Computed values

r²SCAN+rVV10 predicts that potassium fluorohafnate (K$_{2}$HfF$_{6}$) [Cmcm] has a V/N of 13.9 A^3/atom.

GGA-PBE predicts that CrIrO$_{4}$ [P$\bar{4}$2$_{1}$m] has a V/N of 10.3 A^3/atom.

r²SCAN+rVV10 predicts that ordered Hf$_{0.5}$Ti$_{0.5}$NCl [Pmm2] has a V/N of 17.9 A^3/atom.

r²SCAN gives AsCd$_{2}$I$_{3}$Zn [Amm2] a V/N of 35.0 A^3/atom.

r²SCAN predicts that MnNiO$_{5}$S [C2/m] has a V/N of 12.8 A^3/atom.

r²SCAN predicts that Al$_{2}$EuIr [Cmcm] has a V/N of 20.7 A^3/atom.

r²SCAN predicts that AsBiPdRb$_{2}$ [Ama2] has a V/N of 34.6 A^3/atom.

r²SCAN gives Au$_{2}$CdLa [Fm$\bar{3}$m] a V/N of 23.2 A^3/atom.

r²SCAN gives Ir$_{2}$Si$_{3}$V$_{11}$ [Pmm2] a V/N of 13.0 A^3/atom.

r²SCAN predicts that KOTl [C2/m] has a V/N of 23.5 A^3/atom. In experiments on it, the volume is 23.41 Å³/atom (diffraction).

r²SCAN gives CoCuF$_{6}$ [R$\bar{3}$] a V/N of 11.4 A^3/atom.

r²SCAN+rVV10 gives CsHgSbTe3 [Cc] a V/N of 36.6 A^3/atom.